[MACE-MPA-0 (machine-learned potential)] calcium titanium ruthenium oxide Ca2TiRuO6 (I4/m, no. 87) (remark: without LO-TO splitting): top zone-centre optical mode = 760 cm⁻¹
[PW91] 3C-silicon carbide (F-43m, no. 216), 2.5 GPa (remark: without LO-TO splitting): top zone-centre optical mode = 784 cm⁻¹; vs experiment: SiC (3C (zinc blende), F-43m) at ambient pressure: highest zone-centre phonon = 797.5 cm⁻¹ (292 K, FTIR reflectance)
[PBE] β-Ni3Sb (remark: without LO-TO splitting): top zone-centre optical mode = 220 cm⁻¹
[MACE-MPA-0 (machine-learned potential)] Cd5MnSe2Te4 (Cm) (remark: without LO-TO splitting): top zone-centre optical mode = 196 cm⁻¹
[PBEsol] lead zirconate (Amm2, no. 38), [010] axis strained uniaxially by +1.5% (remark: without LO-TO splitting): top zone-centre optical mode = 550 cm⁻¹
[PBE+SOC] ordered CdSe0.5Te0.5 (P-4m2, no. 115), -0.8% equibiaxial strain in (001) (remark: without LO-TO splitting): top zone-centre optical mode = 167 cm⁻¹
[PBEsol+D3(BJ)] zinc-blende InP (F-43m) (remark: without LO-TO splitting): top zone-centre optical mode = 306 cm⁻¹; vs experiment: highest zone-centre phonon = 306.9 cm⁻¹ (zinc blende (B3), confocal micro-Raman)
[SevenNet-l3i5 (machine-learned potential)] hafnium titanium tantalum oxide HfTi2TaO8 (Pmmm, no. 47) (remark: without LO-TO splitting): top zone-centre optical mode = 766 cm⁻¹
[PET-MAD-S 1.6+D3(BJ) (machine-learned potential)] ordered GaTe0.25Se0.5S0.25 (P3m1, no. 156), -1.5% equibiaxial strain in (0001) (remark: without LO-TO splitting): top zone-centre optical mode = 334 cm⁻¹
[PBEsol] Nb2TiRe intermetallic (P2/m, no. 10) (remark: without LO-TO splitting): top zone-centre optical mode = 257 cm⁻¹
[PET-OMat-S (machine-learned potential)] IrCuAl (F-43m) (remark: without LO-TO splitting): top zone-centre optical mode = 270 cm⁻¹
[PBEsol] YScSi2O7 (C2, no. 5), [100] axis strained uniaxially by +2% (remark: without LO-TO splitting): top zone-centre optical mode = 1019 cm⁻¹
[GFN1-xTB (tight binding)] GeSi3C3Sn (P3m1) (remark: without LO-TO splitting): top zone-centre optical mode = 790 cm⁻¹
[PET-MAD-S 1.6 (machine-learned potential)] rock-salt AgF (Fm-3m) (remark: without LO-TO splitting): top zone-centre optical mode = 202 cm⁻¹; vs experiment: zone-centre TO phonon = 176 cm⁻¹ (low temperature)
[PBEsol] ordered Si0.5Ge0.25Sn0.25 (P-4m2, no. 115) (remark: without LO-TO splitting): top zone-centre optical mode = 377 cm⁻¹
[PBE] ordered Ba0.5Sr0.5GeO3 (P4/mmm, no. 123) (remark: without LO-TO splitting): top zone-centre optical mode = 633 cm⁻¹
[PET-MAD-S 1.6 (machine-learned potential)] Zr3CN (R-3, no. 148) (remark: without LO-TO splitting): top zone-centre optical mode = 574 cm⁻¹
[PBEsol] Ga2NP (Pmn2_1, no. 31) (remark: without LO-TO splitting): top zone-centre optical mode = 566 cm⁻¹
[PBE] 2H-indium arsenide, +2% [1-100] uniaxial strain, lateral dimensions fixed (remark: without LO-TO splitting): top zone-centre optical mode = 195 cm⁻¹; vs experiment: InAs (P63mc): highest zone-centre phonon = 217.2 cm⁻¹ (nanostructure, 78 K, Raman scattering)
[PBE+D3(BJ)] strontium tin selenide SrSnSe3 (P6_3/mmc, no. 194) (remark: without LO-TO splitting): top zone-centre optical mode = 201 cm⁻¹
[PBE+D3(BJ)] 2H-tin disulfide, [1-100] axis strained uniaxially by +1% (remark: without LO-TO splitting): top zone-centre optical mode = 332 cm⁻¹; vs experiment: unstrained SnS2 (P-3m1): highest zone-centre phonon = 339 cm⁻¹ (single crystal, room-temperature far-infrared reflectivity)
[PET-OMat-S (machine-learned potential)] cadmium cobalt oxide CdCo4O5 (Cm, no. 8) (remark: without LO-TO splitting): top zone-centre optical mode = 513 cm⁻¹
[PET-OMAD-S+D3(BJ) (machine-learned potential)] CuPt-ordered In0.5Ga0.5Sb (remark: without LO-TO splitting): top zone-centre optical mode = 212 cm⁻¹
[PBE] CdLa2P2Te (P-6m2, no. 187) (remark: without LO-TO splitting): top zone-centre optical mode = 354 cm⁻¹